Calculated properties

The (100) surface of SrAl4 in I4/mmm (8.9 Å film) was studied in DFT (PBE), where its work function equals 3.72 eV. Experiment gives SrAl4 (body-centred tetragonal, I4/mmm) a work function of 3.05 eV (film, (001) face, UPS secondary electron cutoff).
Within r²SCAN+D3(BJ), PtSnSSe₃ in P3m1 is found to have a lattice constant a of 3.729 Å and a lattice constant c of 11.50 Å.